First-principles data

We ran HSE06 on GeSi3 (I-42d) (+1.5% uniaxial strain along [100]) and found that its volume is 21 Å³ per atom. When Zn3S2Te (P3m1) (under biaxial strain of -0.5% in the (0001) plane) is calculated with r2SCAN, the energy relative to the unstrained cell is 0.554 meV/atom and the mean in-plane stress, positive in tension is -0.696 GPa. When TaVSn2 (I4mm) (at 2 GPa) is calculated with PBEsol (remark: without LO-TO splitting), the highest zone-center phonon is 228 cm⁻¹. We ran AM05 on HfBaSe3 (P-1) (remark: doubtful: the gap is so narrow that the bands may be inverted) and found that its hole mass (harmonic mean over directions) is 0.360 m_e. We ran r2SCAN on CdNaP (P-6m2) and found that its density is 3.799 g/cm³, its mean distance to the nearest neighbour is 2.782 Å, its lattice constant a is 4.319 Å, its lattice constant c is 4.502 Å and its mean distance from the Na site to its 12 nearest neighbours is 3.359 Å. When AlLi8 (I4/mmm) (with the lattice vectors of Ag8Al) is calculated with r2SCAN, the lowest optical phonon at the zone centre (negative if imaginary) is 195.5 cm⁻¹. We ran HISS on ZnNb2Hf2 (I4/mmm) and found that its calculated band gap is 0.0 eV. We ran PBEsol on ZrTiGe (P4/nmm) and found that its density of states within about 0.4 eV of the Fermi level is 0.821 states/eV per atom. When ordered Sc0.5Al0.5N (P3m1) (under biaxial strain of +2% in the (11-20) plane) is calculated with r2SCAN, the calculated band gap is 3.4 eV. When Ag3BiSe4 (P-43m) is calculated with r2SCAN, the calculated band gap is 0.0 eV. We ran LDA on NbIrZn (Cmcm) and found that its calculated band gap is 0.0 eV. When CAS2 (P-3) is calculated with MS2, the electron effective mass is 0.46 electron masses. We ran r2SCAN on ordered Hf0.5Ti0.5GeSi (C2) and found that its density of states within about 0.2 eV of the Fermi level is 0.323 states/eV per atom, its Drude plasma energy (mean over directions) is 5.452 eV and its resistivity times mean free path, ρλ (mean over directions) is 12.76 10⁻¹⁶ Ω m². When Al4AsSe3 (I4/mmm) (with the lattice vectors of Al4AsS3) is calculated with HSE06, the calculated band gap is 0.0 eV. We ran HSE06 on Al2GaN3 (I4/mmm) (under biaxial strain of -1.6% in the (001) plane) and found that its calculated smallest direct gap is 5.181 eV. Experiment gives Al2GaN3 (alloy, P63mc) a band gap of 4.87 eV (film, optical transmittance and reflectance). We ran PBEsol on α-Ti (P63/mmc) (+0.5% biaxial strain in the (10-10) plane) and found that its phonon-limited resistivity at 300 K is 50 μΩ cm. When unstrained Ti (α, hcp, P63/mmc) is measured, the resistivity is 42 μΩ cm (293 K).